{"formula": "BiSbTe3", "case": "sheet, two layers, parallel, Te over Te", "xc": "PBE+D3(BJ)", "unit-cell parameter a [angstrom]": 4.283, "nearest-neighbor distance averaged over all atoms [angstrom]": 3.050, "out-of-plane distance between the outermost atoms [angstrom]": 18.74, "center-to-center interlayer distance [angstrom]": 11.23}
{"formula": "YInCl2", "case": "sheet", "xc": "PBE+D3(BJ)", "unit-cell parameter a [angstrom]": 3.605, "nearest-neighbor distance averaged over all atoms [angstrom]": 2.745, "out-of-plane distance between the outermost atoms [angstrom]": 6.061}
{"formula": "In2Al2AsSb3", "sg": "Pmm2", "xc": "DFT (PBE)", "unit-cell parameter a [angstrom]": 4.451, "lattice parameter b [angstrom]": 8.950, "cell length c [angstrom]": 6.297, "mass per unit volume [g cm⁻³]": 4.792, "nearest-neighbor distance averaged over all atoms [angstrom]": 2.663, "average distance between Al and its 4 nearest neighbours [angstrom]": 2.668}
{"formula": "bismuth telluride", "case": "sheet, 180°-twisted bilayer, Te-on-Te stacking", "xc": "PBE+D3(BJ)", "unit-cell parameter a [angstrom]": 4.335, "nearest-neighbor distance averaged over all atoms [angstrom]": 3.089, "out-of-plane distance between the outermost atoms [angstrom]": 18.93, "center-to-center interlayer distance [angstrom]": 11.35}
{"formula": "Ge2SbBiSe5", "case": "sheet", "xc": "rev-vdW-DF2", "unit-cell parameter a [angstrom]": 4.044, "nearest-neighbor distance averaged over all atoms [angstrom]": 2.822, "out-of-plane distance between the outermost atoms [angstrom]": 13.53}
{"formula": "niobium disulfide", "case": "sheet, double layer, interlayer rotation 180°, S at the Nb top site", "xc": "PBE+D3(BJ)", "unit-cell parameter a [angstrom]": 3.305, "nearest-neighbor distance averaged over all atoms [angstrom]": 2.467, "out-of-plane distance between the outermost atoms [angstrom]": 9.121, "center-to-center interlayer distance [angstrom]": 5.985}
{"formula": "Sb2Se2Te", "case": "sheet", "xc": "r2SCAN+D3(BJ)", "unit-cell parameter a [angstrom]": 4.096, "nearest-neighbor distance averaged over all atoms [angstrom]": 2.870, "out-of-plane distance between the outermost atoms [angstrom]": 7.142}
{"formula": "cubic AgLi2Sb", "sg": "#225", "xc": "DFT (PBEsol)", "remark": "doubtful: the cell's symmetry or starting geometry may have kept it from a lower structure", "unit-cell parameter a [angstrom]": 6.462, "mass per unit volume [g cm⁻³]": 5.995, "nearest-neighbor distance averaged over all atoms [angstrom]": 2.798, "average distance between Sb and its 8 nearest neighbours [angstrom]": 2.798}
{"formula": "Heusler Co2FeSi", "measured": "a = 5.64 Å (Heusler)", "xc": "DFT (PBE)", "unit-cell parameter a [angstrom]": 5.620, "mass per unit volume [g cm⁻³]": 7.551, "nearest-neighbor distance averaged over all atoms [angstrom]": 2.434, "average distance between Si and its 8 nearest neighbours [angstrom]": 2.434}
{"formula": "carbon", "case": "sheet, two stacked monolayers, same orientation, carbon over hollow sites", "xc": "rev-vdW-DF2", "unit-cell parameter a [angstrom]": 2.465, "nearest-neighbor distance averaged over all atoms [angstrom]": 1.423, "out-of-plane distance between the outermost atoms [angstrom]": 3.354, "center-to-center interlayer distance [angstrom]": 3.353}
{"formula": "PbTl2GeTe2", "case": "sheet, two monolayers in the same orientation, tellurium above thallium", "xc": "PBE+D3(BJ)", "unit-cell parameter a [angstrom]": 4.458, "nearest-neighbor distance averaged over all atoms [angstrom]": 2.814, "out-of-plane distance between the outermost atoms [angstrom]": 21.58, "center-to-center interlayer distance [angstrom]": 12.28}
{"formula": "ZrSSe", "case": "sheet, double layer, interlayer rotation 180°, Se at the S top site", "xc": "PBE+D3(BJ)", "unit-cell parameter a [angstrom]": 3.691, "nearest-neighbor distance averaged over all atoms [angstrom]": 2.598, "out-of-plane distance between the outermost atoms [angstrom]": 9.508, "center-to-center interlayer distance [angstrom]": 6.459}
{"formula": "trigonal PtSeTe", "sg": "#156", "xc": "DFT (PBEsol)", "unit-cell parameter a [angstrom]": 3.915, "cell length c [angstrom]": 4.924, "mass per unit volume [g cm⁻³]": 10.20, "nearest-neighbor distance averaged over all atoms [angstrom]": 2.600, "average distance between Pt and its 6 nearest neighbours [angstrom]": 2.611}
{"formula": "BiSbSeTe2", "case": "sheet, double layer, interlayer rotation 180°, Te at the Se top site", "xc": "PBE+D3(BJ)", "unit-cell parameter a [angstrom]": 4.211, "nearest-neighbor distance averaged over all atoms [angstrom]": 3.007, "out-of-plane distance between the outermost atoms [angstrom]": 17.22, "center-to-center interlayer distance [angstrom]": 10.05}
{"formula": "diamond cubic silicon", "sg": "#227", "measured": "a = 5.43 Å (298 K), density 2.33 g/cm³ (cubic, 298 K)", "xc": "DFT (PBE)", "unit-cell parameter a [angstrom]": 5.468, "mass per unit volume [g cm⁻³]": 2.282, "nearest-neighbor distance averaged over all atoms [angstrom]": 2.368, "average distance between Si and its 4 nearest neighbours [angstrom]": 2.368}
{"formula": "InGa2AsSb2", "sg": "P3m1", "xc": "DFT (PBEsol)", "unit-cell parameter a [angstrom]": 4.322, "cell length c [angstrom]": 10.57, "mass per unit volume [g cm⁻³]": 5.563, "nearest-neighbor distance averaged over all atoms [angstrom]": 2.580, "average distance between As and its 4 nearest neighbours [angstrom]": 2.596}
{"formula": "orthorhombic InAlAsBi", "sg": "#25", "xc": "DFT (PBEsol)", "unit-cell parameter a [angstrom]": 4.337, "lattice parameter b [angstrom]": 4.404, "cell length c [angstrom]": 6.220, "mass per unit volume [g cm⁻³]": 5.950, "nearest-neighbor distance averaged over all atoms [angstrom]": 2.609, "average distance between Al and its 4 nearest neighbours [angstrom]": 2.621}
{"formula": "MnBi2Te4", "case": "sheet, bilayer, 0° twist, Te atop Te", "xc": "PBE+D3(BJ)", "unit-cell parameter a [angstrom]": 4.248, "nearest-neighbor distance averaged over all atoms [angstrom]": 2.961, "out-of-plane distance between the outermost atoms [angstrom]": 25.42, "center-to-center interlayer distance [angstrom]": 14.58}
{"formula": "GeBi2SeTe3", "case": "sheet, two monolayers in the same orientation, selenium above bismuth", "xc": "rVV10", "unit-cell parameter a [angstrom]": 4.324, "nearest-neighbor distance averaged over all atoms [angstrom]": 3.017, "out-of-plane distance between the outermost atoms [angstrom]": 25.79, "center-to-center interlayer distance [angstrom]": 14.42}
{"formula": "titanium diselenide", "case": "sheet, 2L, θ = 180°, Se aligned over a deeper Se atom", "xc": "r2SCAN+D3(BJ)", "unit-cell parameter a [angstrom]": 3.537, "nearest-neighbor distance averaged over all atoms [angstrom]": 2.548, "out-of-plane distance between the outermost atoms [angstrom]": 9.235, "center-to-center interlayer distance [angstrom]": 6.181}
{"formula": "tetragonal tin diselenide", "sg": "#122", "measured": "SnSe2 (trigonal, P-3m1): density 6.01 g/cm³", "xc": "DFT (PBEsol)", "unit-cell parameter a [angstrom]": 5.795, "cell length c [angstrom]": 10.77, "mass per unit volume [g cm⁻³]": 5.080, "nearest-neighbor distance averaged over all atoms [angstrom]": 2.552, "average distance between Sn and its 4 nearest neighbours [angstrom]": 2.552}
{"formula": "hexagonal InGaO3", "measured": "a = 3.31, c = 12.039 Å (database record of J. Inorg. Nucl. Chem. 30)", "xc": "DFT (LDA)", "unit-cell parameter a [angstrom]": 3.300, "cell length c [angstrom]": 11.95, "mass per unit volume [g cm⁻³]": 6.854, "nearest-neighbor distance averaged over all atoms [angstrom]": 1.974, "average distance between In and its 6 nearest neighbours [angstrom]": 2.172}
{"formula": "Bi2Se3", "case": "sheet, two layers, parallel, Se over Bi", "xc": "PBE+D3(BJ)", "unit-cell parameter a [angstrom]": 4.121, "nearest-neighbor distance averaged over all atoms [angstrom]": 2.898, "out-of-plane distance between the outermost atoms [angstrom]": 16.88, "center-to-center interlayer distance [angstrom]": 9.848}
{"formula": "tungsten diselenide", "case": "sheet", "xc": "rev-vdW-DF2", "unit-cell parameter a [angstrom]": 3.299, "nearest-neighbor distance averaged over all atoms [angstrom]": 2.542, "out-of-plane distance between the outermost atoms [angstrom]": 3.367}
{"formula": "CdCl2", "case": "sheet", "xc": "PBE+D3(BJ)", "unit-cell parameter a [angstrom]": 3.844, "nearest-neighbor distance averaged over all atoms [angstrom]": 2.659, "out-of-plane distance between the outermost atoms [angstrom]": 2.929}
{"formula": "cubic BaSnO3", "sg": "Pm-3m", "measured": "a = 4.115 Å (cubic perovskite), density 7.24 g/cm³", "xc": "DFT (PBEsol)", "unit-cell parameter a [angstrom]": 4.135, "mass per unit volume [g cm⁻³]": 7.140, "nearest-neighbor distance averaged over all atoms [angstrom]": 2.239, "average distance between Sn and its 6 nearest neighbours [angstrom]": 2.068}
{"formula": "InGaSTe", "case": "sheet, double layer, interlayer rotation 180°, S at the Te top site", "xc": "PBE+D3(BJ)", "unit-cell parameter a [angstrom]": 3.983, "nearest-neighbor distance averaged over all atoms [angstrom]": 2.599, "out-of-plane distance between the outermost atoms [angstrom]": 13.98, "center-to-center interlayer distance [angstrom]": 8.905}
{"formula": "orthorhombic MnFe6Co", "sg": "#38", "xc": "DFT (PBEsol)", "unit-cell parameter a [angstrom]": 3.943, "lattice parameter b [angstrom]": 7.893, "cell length c [angstrom]": 5.568, "mass per unit volume [g cm⁻³]": 8.604, "nearest-neighbor distance averaged over all atoms [angstrom]": 2.409, "average distance between Fe and its 8 nearest neighbours [angstrom]": 2.414}
{"formula": "SnBiSbTe4", "case": "sheet, bilayer, parallel stacking, Te above subsurface Te", "xc": "rev-vdW-DF2", "unit-cell parameter a [angstrom]": 4.389, "nearest-neighbor distance averaged over all atoms [angstrom]": 3.098, "out-of-plane distance between the outermost atoms [angstrom]": 25.17, "center-to-center interlayer distance [angstrom]": 13.96}
{"formula": "VS2", "case": "sheet, two layers, parallel, S over S", "xc": "PBE+D3(BJ)", "unit-cell parameter a [angstrom]": 3.133, "nearest-neighbor distance averaged over all atoms [angstrom]": 2.333, "out-of-plane distance between the outermost atoms [angstrom]": 9.182, "center-to-center interlayer distance [angstrom]": 6.222}
{"formula": "hexagonal MnCoSi", "sg": "#194", "measured": "a = 4.03, c = 5.29 Å (hexagonal Ni2In type, 1273 K)", "xc": "DFT (PBEsol)", "unit-cell parameter a [angstrom]": 3.919, "cell length c [angstrom]": 4.910, "mass per unit volume [g cm⁻³]": 7.219, "nearest-neighbor distance averaged over all atoms [angstrom]": 2.327, "average distance between Co and its 11 nearest neighbours [angstrom]": 2.468}
{"formula": "CdZnS2", "sg": "P3m1", "xc": "DFT (PBEsol)", "unit-cell parameter a [angstrom]": 3.932, "cell length c [angstrom]": 6.518, "mass per unit volume [g cm⁻³]": 4.602, "nearest-neighbor distance averaged over all atoms [angstrom]": 2.371, "average distance between Cd and its 4 nearest neighbours [angstrom]": 2.486}